Calculated properties

r²SCANh predicts that Zn2Zr3O8 (space group P63mc) has a mean atomic volume of 12.5 Å³ per atom.

r²SCAN+rVV10 gives BiSb3Te6 (space group Pm) a mean atomic volume of 33.5 Å³ per atom.

r²SCAN+rVV10 predicts that CsPO3 (space group P21/c) has a mean atomic volume of 18.1 Å³ per atom.

HSE06+D3 gives ScInTe3 (space group Cmc21) a mean atomic volume of 30.9 Å³ per atom.

r²SCANh predicts that Hg2Nb2O7 pyrochlore has a mean atomic volume of 13.0 Å³ per atom.

r2SCAN predicts that ordered In0.25Ga0.75Se (space group P63mc) has a mean atomic volume of 26.9 Å³ per atom.

HSE06+D3 gives Sb2AsS2 (space group C2/m) a mean atomic volume of 22.5 Å³ per atom. Experiment gives it a volume of 24.04 Å³/atom (diffraction).

r²SCAN+rVV10 gives CsSbO3 (space group R-3) a mean atomic volume of 18.5 Å³ per atom.

r²SCAN+rVV10 gives Ca4Al2Si2O11 (space group C2/c) a mean atomic volume of 10.7 Å³ per atom.

r2SCAN gives ZrNbAl6 (space group P4/mmm) a mean atomic volume of 16.6 Å³ per atom.

r²SCAN+rVV10 gives Ba5La3Te8 (space group R-3m) a mean atomic volume of 38.8 Å³ per atom.

r²SCAN+rVV10 predicts that CuBr2 (space group C2/m) has a mean atomic volume of 25.1 Å³ per atom. Experimentally, it has a volume of 25.58 Å³/atom (293 K, diffraction).

r²SCAN+U gives defect pyrochlore RbNiCrF6 (space group Imma) a mean atomic volume of 14.8 Å³ per atom.

r²SCAN+U predicts that NiV4(PO4)6 (space group P-1) has a mean atomic volume of 11.4 Å³ per atom.

r2SCAN predicts that brownmillerite Sr2MnGaO5 has a mean atomic volume of 13.3 Å³ per atom. Measurements on it find a volume of 13.39 Å³/atom (diffraction).

r²SCAN+rVV10 gives Cu2ZnSiTe2S2 (space group C2) a mean atomic volume of 21.8 Å³ per atom.

r2SCAN gives CaGd2O4 (space group Fd-3m) a mean atomic volume of 16.5 Å³ per atom.

r2SCAN gives Sc2SiSe (space group R-3m) a mean atomic volume of 20.6 Å³ per atom.

r²SCAN+rVV10 predicts that BeCdSn2P4 (space group I-4) has a mean atomic volume of 22.3 Å³ per atom.

r2SCAN gives ordered Hf0.5Zr0.5Ir (space group Cmcm) a mean atomic volume of 18.1 Å³ per atom.

r2SCAN gives V4CN (space group C2/m) a mean atomic volume of 10.6 Å³ per atom.

r2SCAN gives ordered Hf1.5Ti0.5N (space group Amm2) a mean atomic volume of 14.6 Å³ per atom.

rev-vdW-DF2 predicts that PtTeICl (space group P21/m) has a mean atomic volume of 25.7 Å³ per atom.

r2SCAN predicts that SrSn2O5 (space group Cmce) has a mean atomic volume of 13.7 Å³ per atom.